Simulation summary

r2SCAN+D3(BJ) predicts that triclinic C14H14Cl2N2OZn (P-1, triclinic) (remark: doubtful) has a harmonic mean of the directional hole effective masses of 1.995 mₑ.

GFN1-xTB (tight binding) gives hexagonal tungsten(IV) selenide (P-6m2, hexagonal) (ε_biax = +1.5% in the (0001) plane) (remark: doubtful: it relaxed to a cell whose proportions differ from the given one's by over 8%) a harmonic mean of the directional hole effective masses of 0.783 mₑ, a total energy per atom referenced to zero strain of 5.223 meV/atom and a direction-averaged in-plane stress σ_ip (positive for tension) of 2.800 GPa. Experimentally, WSe2 (1H monolayer, P63/mmc) has a hole mass of 0.4 m_e (monolayer, doped, scanning SET compressibility).